Simulation summary

Within rVV10, C8H10N2O6 in P1 (under 4.5 GPa pressure) is found to have an atomic volume of 7.6 A^3/atom. Experimentally, C8H10N2O6 (P1) at ambient pressure has a volume of 9.63 Å³/atom (293 K, diffraction). Within optB88-vdW, Au2MoNb2 in I4/mmm is found to have an electronic density of states near the Fermi level (within about 0.2 eV) of 0.552 states/eV per atom. Hf2TiSe3Te3 in P3m1 was studied in rev-vdW-DF2, where its atomic volume equals 26.3 A^3/atom. C14H14N4O4 in P-1 (+1.5% biaxial strain in the (100) plane) was studied in r²SCAN (remark: doubtful), where its electron band mass equals 4.69 m_e.